Calculated properties

Q: What does LDA give for cubic Zn₃Mn [Pm3̄m, No. 221] (remark: not the ground state)?
A: The net magnetic moment is 0.46 μB per atom.

Task: estimate the r2SCAN+D3(BJ) result for hexagonal HfCl₃ [P6₃/mcm, No. 193] (at 0.5 GPa).
Answer: lattice constant a 6.235 Å, lattice constant c 5.892 Å, density 4.769 g/cm³, mean distance to the nearest neighbour 2.507 Å, shortest distance from Cl to its first shell of neighbours 2.507 Å and longest distance from Cl to its first shell of neighbours 2.507 Å

Task: estimate the LDA (VWN) result for monoclinic HfPtS₄ [P2/m, No. 10].
Answer: hole mass (harmonic mean over directions) 0.559 m_e

Q: What does HSE06 give for orthorhombic CrO₃ [Ama2, No. 40] (remark: doubtful: the step to a band edge, which was taken from another method's bands, may not hold here)?
A: The theoretical smallest direct gap is 3.335 eV.
In the lab, it shows an optical gap of 2.0 eV (crystalline).

Q: What does RPBE give for cubic CdZnSc₄O₈ [F4̄3m, No. 216] (remark: doubtful)?
A: The hole mass (harmonic mean over directions) is 0.992 m_e.

Task: estimate the PBEsol result for In4GaAs5 [R3m] (on the lattice of In4GaSb5).
Answer: mean distance to the nearest neighbour 2.759 Å and mean distance from the As site to its 4 nearest neighbours 2.790 Å

Task: estimate the LDA result for tetragonal Fe₂Co₃Ni₃ [P4̄m2, No. 115].
Answer: net magnetic moment 1.42 μB per atom

Task: estimate the PBE result for RhCoPt2 [P4/mmm].
Answer: largest spin moment on one atom 1.940 μB

Q: What does revPBE give for rhombohedral Y₂ScInN₄ [R3̄m, No. 166]?
A: The volume is 13.7 Å³ per atom.

Q: What does rev-vdW-DF2 give for monoclinic Mo₄S₃Se₄Te [Pm, No. 6]?
A: The volume is 20.0 Å³ per atom.

Q: What does r²SCAN give for trigonal HfZrGeO₆ [P3m1, No. 156]?
A: The density is 7.899 g/cm³, the mean distance to the nearest neighbour is 2.087 Å, the lattice constant a is 3.537 Å, the lattice constant c is 8.504 Å and the mean distance from the Ge site to its 8 nearest neighbours is 2.087 Å.

Q: What does PET-OMat-S (machine-learned potential) give for Cd2Mg3S4Te [R3m]?
A: The elastic constant C44 is 16.51 GPa, the Poisson's ratio (Hill average) is 0.340, the longitudinal speed of sound in a polycrystal is 4.499 km/s, the transverse speed of sound in a polycrystal is 2.217 km/s and the elastic Debye temperature is 249.7 K.

Task: estimate the PBEsol+D3(BJ) result for In3AlN4 [Pm] (+1.5% biaxial strain in the (001) plane).
Answer: mean electron effective mass 0.07 electron masses

Task: estimate the PBE result for tetragonal LiHgSnSb₂ [P4̄m2, No. 115].
Answer: formation energy -0.09 eV per atom

Task: estimate the PET-OMAD-S (machine-learned potential) result for IrPb [P6/mmm].
Answer: volume 21.1 Å³ per atom
When IrPb (P63/mmc) is measured, the volume is 19.21 Å³/atom (diffraction).

Task: estimate the MEAM (force field) result for rhombohedral CrNi₃ [R3̄m, No. 166] (-3.6% biaxial strain parallel to (0001), zero out-of-plane strain).
Answer: energy relative to the unstrained cell 46.27 meV/atom and mean in-plane stress, positive in tension -20.59 GPa